Calculations on BAl3N4 (space group P-43m) with LAK yield a volume of 9.3 A^3/atom.

With r2SCAN+D3(BJ), we obtain for TaSn3Se8 (space group P2/m) ((010) plane strained biaxially by +0.5%) a volume of 26.0 A^3/atom.

With PBE, we obtain for Ru3MnO8 (space group C2/m) ((001) plane strained biaxially by +3%) a volume of 10.5 A^3/atom.

With optB86b-vdW, we obtain for α-Mg3Bi2 a volume of 28.1 A^3/atom.

With PBEsol, we obtain for CdMnTe2 (space group Cm) a volume of 31.4 A^3/atom.

Calculations on Ni2SeO4 (space group P4_122) with PBE+U yield a volume of 11.6 A^3/atom.

When SrZrO3 (Pnma) is measured, the volume is 13.79 Å³/atom (diffraction). With PBE, we obtain for cubic perovskite SrZrO3 a volume of 14.5 A^3/atom.

With EAM (force field), we obtain for L12 Co3Pt a volume of 11.9 A^3/atom.